First-principles data

GaVO4 [I41md] by HSE06 => calculated band gap E_g 2.05 eV
NiMn2P3O9F3 [P212121] by r2SCAN+rVV10 => ΔH_f -2.35 eV per atom
KZnP [P63/mmc], gap: HSE06, wavelength: 589, thickness: 500 by r2SCAN with independent particles and HSE06's gap => polarization anisotropy of the absorption onset 1.23 eV, linear absorption coefficient at a wavelength of 589 nm 3.62 per μm, maximum theoretical power conversion efficiency (PCE) of a solar absorber layer 500 nm thick 27.2 %, IPA optical dielectric constant 6.85
Cr3TeBr7 [P3m1], transition: Curie by r2SCAN+rVV10 fit to orders => Weiss temperature θ from a fit to spin-configuration energies 231 K
TiNi2Be3 [P6/mmm], spin polarisation off by r²SCAN => mean atomic volume 10.3 Å^3/atom
Cd3Te2Cl2 [I213] by r2SCAN+D4 => net magnetic moment μ 0.00 Bohr magnetons per atom
V2MoO6 [P42/mnm] by r2SCAN+U => theoretical density 5.22 g cm⁻³, energy above the convex hull of competing phases 5 meV atom⁻¹, D(E_F) 0.17 per eV per atom
Se6I2 [C2] by r2SCAN+rVV10 => net magnetic moment μ 0.00 Bohr magnetons per atom
FeOsIr [Amm2] by r²SCAN => net magnetic moment μ 0.00 Bohr magnetons per atom
Sr2CoOsO6 [P-1] by r2SCAN+U => mean atomic volume 12.3 Å^3/atom
Li3CaMnN3 [R-3] by PBE => calculated smallest valence-to-conduction band separation at the same k-point 1.01 eV [experiment: band gap = 1.19 eV (powder, diffuse reflectance)]
Y2Mn6O9 [C2/m] by r2SCAN+U => theoretical density 5.00 g cm⁻³, energy above the convex hull of competing phases 56 meV atom⁻¹
PdRuF6 [R-3] by r2SCAN+rVV10 => net magnetic moment μ 0.00 Bohr magnetons per atom
KMn4AsSe3 [C2/m] by r2SCAN+rVV10 => net magnetic moment μ 0.00 Bohr magnetons per atom
GdPdPb [P-62m] by r²SCAN => theoretical density 11.29 g cm⁻³, energy above the convex hull of competing phases -64 meV atom⁻¹, cohesive energy E_c 4.42 eV per atom, D(E_F) 0.40 per eV per atom
Li2CoSiO4 [P21] by r2SCAN+U => highest magnetic moment on any atom 2.49 μB, net magnetization 0.00 T, energy gain of the FM state over the most stable alternative spin configuration -2 meV per magnetic atom
MnAlO3(OH) [Pmn21] by r2SCAN+U => mean atomic volume 8.0 Å^3/atom
TiFeRh2 [Fm-3m] by r²SCAN => mean atomic volume 13.9 Å^3/atom
B2 TiOs by r²SCAN => theoretical density 13.52 g cm⁻³, energy above the convex hull of competing phases -275 meV atom⁻¹, cohesive energy E_c 7.21 eV per atom, D(E_F) 0.16 per eV per atom
TlTaSe3 [Cmc21] by HSEsol => net magnetic moment μ 0.00 Bohr magnetons per atom
UAsS [P4/nmm] by the Hubbard-I limit (on PBEsol, with multiplets scaled as the lanthanides' are) => f-ion oxidation state (Hubbard-I) 3, VB → f electron transfer energy in the Hubbard-I limit 5.2 eV
La3Pt2Sn3 [Cmcm] by r²SCAN => mean atomic volume 26.4 Å^3/atom
SrPbP2S6 [P21] by r2SCAN+rVV10 => net magnetic moment μ 0.00 Bohr magnetons per atom
KLaTe4 [P4/nbm] by r2SCAN+rVV10 => theoretical density 5.36 g cm⁻³, cohesive energy E_c 3.72 eV per atom